DFT results

With rMS-RPBEl, we obtain for trigonal PbTa$_{2}$O$_{6}$ (P-31m) a m$_{e}$* of 0.87 mₑ. With MACE-MPA-0 (machine-learned potential), we obtain for trigonal Sr$_{2}$In$_{6}$Sn (P-3m1) (remark: without LO-TO splitting) a highest-frequency Γ mode without LO–TO splitting of 118 cm^-1. Calculations on orthorhombic Sc$_{2}$Te$_{3}$ (Fddd) (+1% biaxial strain in the (100) plane) with GGA-PBEsol yield a ΔE vs. the undeformed cell of 1.420 meV atom⁻¹ and a direction-averaged in-plane stress σ$_{ip}$ (positive for tension) of 0.819 GPa. Calculations on Ta2GaC MAX phase (P63/mmc) with vdW-DF-C09 yield a volume per atom of 14.1 Å³ per atom. Calculations on GaBN2 (P-6m2) (at 1 GPa) with r²SCAN+D3(BJ) (remark: doubtful) yield a hole effective mass (harmonic mean over directions) of 0.512 mₑ. Calculations on orthorhombic Cr$_{2}$NbVO$_{8}$ (Pmmm) with HSE yield a computed bandgap of 0.00 eV. In experiments on unstrained SnTe (Fm-3m), the volume is 31.45 Å³/atom (diffraction). With r²SCAN+rVV10, we obtain for orthorhombic SnTe (Pnma) (+0.5% uniaxial strain along [010]) a volume per atom of 32.4 Å³ per atom. With r²SCAN, we obtain for Cs2RbKCd4P4 (C2/m) (+2% biaxial strain in the (010) plane) a volume per atom of 31.9 Å³ per atom. With PBEsol+SOC, we obtain for monoclinic TaMnSe$_{5}$ (P2$_{1}$/m) (spins ferromagnetic) a net magnetization of 0.52 μ_B/atom. Calculations on tetragonal MnNi$_{2}$Bi (P4/mmm) with r²SCAN yield a heat of formation of 0.11 eV/atom. With GGA-PBEsol, we obtain for orthorhombic Ba$_{2}$CoNiN$_{2}$ (Pmmm) a heat of formation of -0.48 eV/atom. Calculations on MgMn3SSe3 (P3m1) with GGA-PBEsol yield a single-crystal elastic constant C44 of 11.28 GPa, a max. atomic spin moment m$_{s}$ of 4.360 μ_B, a Voigt-Reuss-Hill Poisson ratio ν$_{VRH}$ of 0.391, a longitudinal sound velocity v$_{l}$ (polycrystalline) of 4.218 km/s, a v$_{t}$ (polycrystal) of 1.788 km/s and a Debye temperature (elastic) of 208.0 K. With GGA-PBEsol, we obtain for orthorhombic BaCaTi$_{2}$O$_{6}$ (Pmm2) (-1.2% biaxial strain in the (100) plane) a volume per atom of 11.9 Å³ per atom. With GGA-PBEsol, we obtain for orthorhombic Zn$_{2}$AlNO$_{2}$ (Cmc2$_{1}$) a heat of formation of -1.56 eV/atom. Calculations on tetragonal Sc$_{4}$RuFe (I422) (at 4 GPa) with GGA-PBEsol yield a single-crystal elastic constant C33 of 188.4 GPa, a single-crystal elastic constant C44 of 16.77 GPa, a Voigt-Reuss-Hill Poisson ratio ν$_{VRH}$ of 0.372, a longitudinal sound velocity v$_{l}$ (polycrystalline) of 5.455 km/s, a v$_{t}$ (polycrystal) of 2.459 km/s and a Debye temperature (elastic) of 315.9 K. Calculations on Cd2Mg6S5Te3 (P3m1) with PET-MAD-S 1.6 (machine-learned potential) yield a lowest zone-centre optic mode frequency (negative when imaginary) of 21.10 cm^-1. With vdW-DF-C09, we obtain for tetragonal Ag$_{2}$NiSn (P4/nmm) a heat of formation of -0.01 eV/atom. Calculations on tetragonal Sn$_{3}$Pb$_{5}$O$_{8}$ (I4mm) with GGA-PBEsol yield a R at 589 nm of 28.15 %, a real refractive index (589 nm) of 3.248, an optical constant k at λ = 589 nm of 0.188, a real refractive index (193 nm) of 1.751 and an optical constant k at λ = 193 nm of 1.474. With r²SCAN, we obtain for tetragonal Cs$_{3}$Cu$_{2}$Cl$_{3}$IBr (I-4m2) a hole effective mass (harmonic mean over directions) of 0.933 mₑ. Calculations on monoclinic Ge$_{4}$Se$_{3}$Te (Pm) (+0.8% uniaxial strain along [010]) with r²SCAN+rVV10 yield an a-axis lattice constant of 4.548 Å, a lattice parameter b of 3.920 Å, a unit-cell edge length c of 11.15 Å, a mass per unit volume of 5.471 g/cm3, an average nearest-neighbor distance ⟨d$_{NN}$⟩ of 2.572 Å and a minimum distance from Se to its nearest neighbors of 2.534 Å. Calculations on hexagonal NbAlCo (P6$_{3}$/mmc) (on the lattice of NbRuCo) with HSE12 (remark: doubtful: the cells may be in different spin or electronic states, so their differences needn't come from the stated change) yield a DOS within ~0.2 eV of E$_{F}$ of 0.330 states/eV per atom. Calculations on CdLa2MnO6 (R3) (R3 order with 57% unlike pairs) with HSE yield a net magnetization of 0.30 μ_B/atom. With r²SCAN, we obtain for Au4Ag4Sn (I4/mmm) an a-axis lattice constant of 8.935 Å, a unit-cell edge length c of 4.060 Å, a mass per unit volume of 13.71 g/cm3 and an average nearest-neighbor distance ⟨d$_{NN}$⟩ of 2.889 Å. Calculations on AlB2-type CrB$_{2}$ (+3% biaxial strain in the (0001) plane) with r²SCAN (remark: doubtful) yield a lowest zone-centre optic mode frequency (negative when imaginary) of 394.5 cm^-1.